La2TiN2Se2 in I4/mmm; RPA@r2SCAN; formation energy from the elements -1.88 eV per atom
MgCN2 in R-3m, -1% uniaxial deformation along [0001]; B3LYP; calculated smallest direct gap 6.267 eV
C8H12 in C2/c, 6 GPa; HISS; calculated band gap 7.88 eV
CsYHgSe3 in Cmcm; TASK; calculated smallest direct gap 2.483 eV; vs experiment: band gap = 2.54 eV (orthorhombic, single crystal, (001) face, measured on (001) crystal face)
CuAgSi4Sb6 in Cm; GGA-PBEsol; D_calc 5.195 g/cm^3; avg. NN distance r_NN 2.552 angstrom; lattice parameter a 7.383 angstrom; lattice parameter b 12.65 angstrom; length of lattice vector c 7.382 angstrom; β (conventional cell) 109.9 °
Sc3Ga2Al3As8 in Cmm2; PBEsol0; calculated smallest direct gap 2.043 eV
HfS2 in P42/nmc; rev-vdW-DF2; average volume per atom 20.1 Å3/atom
Ni2Se3 in R-3; GGA-PBEsol; average volume per atom 16.6 Å3/atom
Ru3Pt2Ni in C2/m; MACE-MPA-0 (machine-learned potential) (remark: without LO-TO splitting); highest-frequency Γ mode without LO–TO splitting 208 cm-1
Cu4Zn2SiGeSe4Te4 in Amm2; HSE; calculated band gap 0.45 eV
CdSiP2 chalcopyrite; r²SCAN; calculated band gap 1.60 eV; vs experiment: band gap = 2.2 eV
Gd4SnPTe2 in Imma, C2/m-ordered, unlike-pair fraction 62%; HSE; calculated band gap 0.00 eV
Mn4N in Pm-3m, -1.5% (110) biaxial strain; LDA; average volume per atom 9.5 Å3/atom; vs experiment: unstrained Mn4N (Pm-3m): volume = 11.57 Å³/atom (diffraction)
MoPt2S6 in C2/m; vdW-DF-C09 (remark: doubtful: it includes the strain energy of another functional's geometry); formation energy from the elements -0.57 eV per atom
Sc5HfCu4 in P4/mmm; PET-OMat-S (machine-learned potential); formation energy from the elements -0.21 eV per atom
TbTeF in P4/nmm; MS-B86bl (remark: doubtful: it includes the strain energy of another functional's geometry); formation energy from the elements -2.47 eV per atom
Li2MgI4 in Cmmm; RS-DDH; calculated band gap 5.08 eV
Zr2CrMnCo2 in Cmcm, +1.5% (100) biaxial strain; GGA-PBEsol (remark: doubtful); longest Cr–neighbour distance in the first coordination sphere 2.466 angstrom; lattice strain perpendicular to the (100) planes -0.976 %
In3S4 in Fd-3m, +1% uniaxial deformation along [001]; WC; calculated band gap 0.00 eV
CdGeN2 in I-42d; r²SCAN; compression modulus 163 GPa
C7H8O2Te in P-1; rVV10 (remark: doubtful); reciprocal of the direction-averaged inverse hole effective mass 2.225 m₀
TiSn3S4Te4 in C2; PET-MAD-S 1.6 (machine-learned potential); formation energy from the elements -0.53 eV per atom
MgTi2O4 in Fd-3m, -3.6% (111) biaxial strain; PET-OMat-S (machine-learned potential); strain energy E_s 22.35 meV/atom; mean in-plane stress σ_∥ (positive = tensile) -9.049 GPa
Ag9Cu in C2/m, +2% uniaxial deformation along [001]; r²SCAN; average volume per atom 16.8 Å3/atom
Co3AgPt2Sb6 in R-3; OFR2; density of states within about 0.4 eV of the Fermi energy 0.598 states/eV per atom
Cs2ZnSi in Cmcm; r²SCAN; formation energy from the elements -0.09 eV per atom
ZrRuCoAl in F-43m, constrained to the ZrRuCoGa lattice; HSE (remark: doubtful); calculated smallest direct gap 0.722 eV
MgTiFe4 in F-43m; GGA-PBEsol (remark: doubtful); aggregate compressional wave velocity V_P 6.611 km/s; shear sound speed (polycrystalline) 3.746 km/s; θ_D^el 536.1 K
TaMoCo5Pt in C2; EAM (force field); average volume per atom 12.7 Å3/atom
In3Te2 in R-3m, 1 GPa; PET-MAD-S 1.6 (machine-learned potential); average volume per atom 29.8 Å3/atom
FePd3Pt5 in Imm2, no spin; LDA; calculated band gap 0.00 eV
hexagonal CsVCl3 in P63/mmc; HSE; total magnetic moment per atom 0.60 Bohr magnetons per atom